Simulation summary

At the SevenNet-0 (machine-learned potential) level, AlS4V (Cmmm, #65) shows an atomic volume of 18.8 Å3/atom.

At the GGA-PBEsol level, CuAu-type NiPt (AFM, alternating (100) planes) shows an atomic volume of 12.7 Å3/atom.

According to GGA-PBEsol, Ni4Pd3Si (Pm, #6) (AFM, alternating (010) planes) has an atomic volume of 12.1 Å3/atom.

According to MACE-MPA-0 (machine-learned potential), NiP4Pb3 (I-42m, #121) (-2% equibiaxial strain in (100)) has an atomic volume of 25.9 Å3/atom.

At the MACE-MPA-0 (machine-learned potential) level, NbO6TaZr (P3m1, #156) shows an atomic volume of 10.8 Å3/atom.

At the LDA level, Ag2ClI (R-3m, #166) shows an atomic volume of 22.5 Å3/atom.

According to MACE-MPA-0 (machine-learned potential), Bi2O4RbTl (C2, #5) (+2% [100] uniaxial strain) has an atomic volume of 23.7 Å3/atom.

In experiments on unstrained PtSn4 (Ccce), the volume is 23.39 Å³/atom (diffraction). According to GGA-PBEsol, PtSn4 (Ccce, #68) (+1.5% equibiaxial strain in (001)) has an atomic volume of 25.2 Å3/atom.

As measured, SiO2 (P41212) has a volume of 14.11 Å³/atom (10 K, diffraction). According to WC, α-cristobalite SiO2 (P41212) has an atomic volume of 12.9 Å3/atom.

At the r²SCAN level, WS3 (Pm-3m) (+1.5% biaxial strain in the (001) plane) shows an atomic volume of 26.0 Å3/atom.

Experiment gives HfSi (Pnma) a volume of 16.97 Å³/atom (diffraction). At the GGA-PBE level, HfSi (Cmmm, #65) shows an atomic volume of 17.7 Å3/atom.

At the GGA-PBE level, Ni5Sn5YZr4 (R3m, #160) shows an atomic volume of 19.9 Å3/atom.

As measured, FeLaO3 (Pnma) has a volume of 12.11 Å³/atom (diffraction). At the PET-OMat-S (machine-learned potential) level, FeLaO3 (P3m1, #156) shows an atomic volume of 14.2 Å3/atom.

Experimentally, GeS (Pnma) has a volume of 20.48 Å³/atom (diffraction). According to LDA, rock-salt GeS (Fm-3m) has an atomic volume of 19.0 Å3/atom.

According to PET-OMat-S (machine-learned potential), LiMg2Mn3O8 (R3m, #160) (P = 10 GPa) has an atomic volume of 9.8 Å3/atom.

At the PET-OMat-S (machine-learned potential) level, RuSiV (P31m, #157) (remark: doubtful) shows an atomic volume of 13.7 Å3/atom.

According to SevenNet-0 (machine-learned potential), CaCdCo4O8 (F-43m, #216) (+2% equibiaxial strain in (001)) has an atomic volume of 11.0 Å3/atom.

At the GGA-PBEsol level, In3Sb4Tl (P3m1, #156) shows an atomic volume of 35.1 Å3/atom.

At the GGA-PBEsol level, BaCaO6Ti2 (P4/mmm, #123) (+0.75% [100] uniaxial strain) shows an atomic volume of 12.0 Å3/atom.

At the GGA-PBEsol level, Co7Ge6Hf4 (Im-3m, #229) shows an atomic volume of 13.7 Å3/atom.

According to vdW-DF2, WAg (Cmmm) has an atomic volume of 18.3 Å3/atom.

At the rev-vdW-DF2 level, HgSSnTe (Amm2, #38) shows an atomic volume of 26.6 Å3/atom.

According to GGA-PBEsol, Nb2TaW3 (Pm, #6) has an atomic volume of 16.5 Å3/atom.

At the PET-MAD-S 1.6+D3(BJ) (machine-learned potential) level, O2SnZn (Pmm2, #25) (P = 6 GPa) shows an atomic volume of 13.9 Å3/atom.